| Formula | Symmetry | System | experiment | Functional | Remark | Result |
|---|---|---|---|---|---|---|
| Ag₃As | Pmm2 | +2% biaxial strain in the (001) plane | - | optB86b-vdW | - | density of states N(E) averaged over approximately EF ± 0.2 eV 0.311 states/eV per atom; Fermi-surface average of vF 7.210 10⁵ m/s; E(ε) − E(0) 4.254 meV per atom; average in-plane normal stress (+ tensile, − compressive) 1.834 GPa |
| ScGaN₂ | P3m1 | - | - | hybrid DFT (HSE06) | - | calculated band gap Eg 3.3 eV |
| Ag₂PdH₄ | I4/mmm | on the lattice of K2PdH4 | - | DFT (r2SCAN) | - | mean nearest-neighbour distance 1.998 Å; average Ag-site bond length (8 nearest neighbors) 2.831 Å |
| MoReS₂Te₂ | P3m1 | +1.6% uniaxial strain along [0001], other dimensions held | - | PBE+D3(BJ) | - | mean nearest-neighbour distance 2.508 Å; shortest Re nearest-neighbour distance 2.364 Å; largest Re–ligand distance in the first coordination shell 2.364 Å |
| Au | Fm-3m | at 4 GPa | Au (Fm-3m) at ambient pressure: volume = 16.88 Å³/atom (293 K, diffraction) | EAM (force field) | - | V/N 16 Å³/atom |
| stannite Cu₂CdGeSe₄ | I4̄2m | -1.5% biaxial strain in the (110) plane | - | DFT (r2SCAN) | - | strain along the (110) plane normal 1.269 % |
| NbWTe₄ | - | free-standing 2D crystal | - | DFT (PBE) | - | cell length a 3.604 Å; b-axis length 6.246 Å; mean nearest-neighbour distance 2.757 Å; thickness between the outermost atoms 3.835 Å; shortest Te nearest-neighbour distance 2.736 Å; largest Te–ligand distance in the first coordination shell 2.829 Å |
| CoIrAl₂ | Pmma | - | - | DFT (PBE) | doubtful: it includes the strain energy of another functional's geometry | formation energy from the elements -0.6 eV atom⁻¹ |